Al7C3N3 (space group P63mc, #186) by r2SCAN, with independent particles -> imaginary refractive index k of the film at 193 nm 1.42, real part of the film's complex refractive index at 193 nm 3.01, layer thickness d (OD = 3, λ = 193 nm) 71 nm
lanthanum silver oxysulfide (space group P4/nmm, #129) by hybrid DFT (HSE06) -> theoretical minimum direct band gap 2.36 eV, ρ_calc 6.50 g/cm³, decomposition energy ΔE_d (compound minus competing phases) -2 meV/atom; vs measured: density 6.3 g/cm³ (directly measured, not from X-ray cell, measured density)
lithium metagermanate (space group Cmc21, #36) by DFT (r2SCAN) -> theoretical minimum direct band gap 4.58 eV; vs measured: optical gap 6.0 eV
Co2Ni3 (space group I4/mmm, #139) by DFT (r2SCAN) -> ρ_calc 9.17 g/cm³, decomposition energy ΔE_d (compound minus competing phases) 8 meV/atom, electronic density of states at the Fermi level N(E_F) 0.73 per eV per atom; vs measured: Co0.4Ni0.6 (alloy, Fm-3m): density 9 g/cm³ (film, electrodeposited)
molybdenite (molybdenum disulfide) (space group P63/mmc, #194) by a thermal average over PBEsol's bands (fitted to HSE06's, with spin-orbit coupling) -> m*_cond (electrons, HSE06 bands) 0.634 m₀
Ag2Ta4O11 (space group R-3c, #167), gap: own, wavelength: 589, thickness: 500 by r2SCAN with independent particles and r2SCANh's gap, at 589 nm -> n at 589 nm (for ħω < direct E_g) 2.31, birefringence at 589 nm (if below the direct band gap) 0.107
Ti3Ga2N (space group P4132) by DFT (r2SCAN) -> formation energy per atom -1.01 eV atom⁻¹
Pb2IClF2 (space group P4mm, #99) by hybrid DFT (HSE06) -> theoretical minimum direct band gap 3.53 eV
C40 TaSi2 (space group P6422), (20-21) surface by DFT (r2SCAN) -> γ_surf 2.32 J m-2
CaLu2O4 (space group Pnma, #62) by DFT (r2SCAN) -> lattice thermal conductivity along the most conductive direction at 300 K (BTE, r2SCAN) 5.18 W/(m K)
bixbyite dysprosium oxide by r2SCAN+rVV10 (remark: 4f levels left out) -> theoretical E_gap 4.44 eV; vs measured: band gap 5.0 eV
calcium metagermanate wollastonite (space group P-1, #2) by hybrid DFT (HSE06) -> V/N 14.6 Å³ per atom; vs measured: volume 14.31 Å³/atom (diffraction)
V6SiAs (space group Pm-3, #200) by DFT (r2SCAN) -> net spin moment 0.00 μB/atom
B2 FeCo (space group Pm-3m) by phonons alone in PBEsol, with the spins held in order, at 300 K -> electron-phonon resistivity ρ_e-ph at T = 300 K 2.44 μΩ·cm, electron MFP for e-ph scattering ℓ_e-ph(300 K) 59.9 nm; vs measured: FeCo (phase not stated): resistivity 7 μΩ cm (298 K)
MnIr5 (space group P2/m, #10) by r2SCAN+rVV10 -> maximum atomic magnetic moment μ_max 3.51 μ_B, μ_0M 0.00 T, absolute value of the spin polarization at E_F 0.00 %, lowest energy among non-FM spin configurations, referenced to FM -152 meV per magnetic atom
barium dititanate (space group C2, #5) by r2SCAN with the gap of HSE06, with independent particles -> largest principal value of the long-wavelength refractive index n_∞ 2.15, oscillator energy in the single-oscillator model of refractive index dispersion 8.3 eV